Simulation summary

Task: estimate the DFT (PBEsol) result for the Zr₄CN₃(010) surface (space group C2/m) (4.9 Å thick film).
Answer: DOS within ~0.2 eV of EF 0.477 states/eV per atom

Q: What does DFT-LDA give for B2 TiRu (remark: doubtful: it includes the strain energy of another functional's geometry)?
A: The formation enthalpy is -0.7 eV/atom.
When it is measured, the formation enthalpy is -154 kJ/mol (by calorimetry).

Q: What does DFT (PBE) give for the (100) surface of TiMoSi2 (space group Pmn21) (5.9 Å film)?
A: The DOS within ~0.2 eV of EF is 0.776 states/eV per atom.

Task: estimate the SevenNet-0 (machine-learned potential) result for a substitutional Cl impurity at the Te site (Cl(Te)) in ordered HfSSe₀.₅Te₀.₅ (space group P3m1) (1 out of 4) (remark: doubtful: it includes the strain energy of another functional's geometry).
Answer: energy of substitution -1.3 eV